r2SCAN gives Cu2HgSiSe4 in I-42m, no. 121 (-3% biaxial strain in the (001) plane) a theoretical band gap E_g of 0.42 eV.
HSE06 gives Rb4H2ClBr in P2/m, no. 10 (at 6 GPa) (remark: without LO-TO splitting) a highest Γ-point phonon frequency of 823 cm-1.
PBEsol gives CdBe4S2Se3 in Imm2, no. 44 a lowest optical-branch frequency at the BZ center (negative for an imaginary mode) of 48.72 cm-1, an average high-frequency dielectric constant of 6.257 and a static refractive index n(0) averaged over directions of 2.501.
PET-OMat-S (machine-learned potential) predicts that NbNi6Sn intermetallic in P4/mmm, no. 123 has a Voigt–Reuss–Hill shear modulus of 78.87 GPa, a Young's modulus (Voigt–Reuss–Hill average) of 206.7 GPa, an elastic stiffness constant C11 of 263.2 GPa, an elastic stiffness constant C12 of 143.8 GPa, an elastic stiffness constant C13 of 142.2 GPa and an elastic stiffness constant C33 of 255.8 GPa.
As measured, unstrained ZnSnF6 (R-3) has a volume of 13.55 Å³/atom (diffraction). r2SCAN predicts that ZnSnF6 (zinc hexafluorostannate) in R-3, no. 148 (-1.5% biaxial strain in the (0001) plane) has a volume per atom of 13.0 Å³/atom.
PET-OMat-S (machine-learned potential) predicts that mercury lead zinc telluride (HgPb2ZnTe4) in C2/m, no. 12 (remark: without LO-TO splitting) has a highest Γ-point phonon frequency of 117 cm-1.
Experiment gives unstrained ZrS (P4/nmm) a volume of 19.88 Å³/atom (diffraction). PET-OMAD-S (machine-learned potential) gives WC-type zirconium monosulfide in P-6m2, no. 187 (+2% biaxial strain in the (10-10) plane) a volume per atom of 17.7 Å³/atom.
LAK predicts that nickel aluminum silicide (NiAl4Si) in P4/mmm, no. 123 has a heat of formation of -0.18 eV atom⁻¹.